When rhombohedral NaNbO$_{3}$ [R3c] is calculated with r2SCAN, the volume is 12 Å³ per atom. In experiments on it, the volume is 11.93 Å³/atom (84 K, diffraction).

We ran r2SCAN on Sr2LaGaO5 [Fmmm] and found that its volume is 15 Å³ per atom.

We ran r2SCAN+rVV10 on P [Pm] and found that its volume is 25 Å³ per atom. Experimentally, P (Cmce) has a volume of 19.03 Å³/atom (293 K, diffraction).

We ran r2SCAN on HfNi$_{4}$As$_{2}$ [P4$_{2}$/mnm] and found that its volume is 13 Å³ per atom.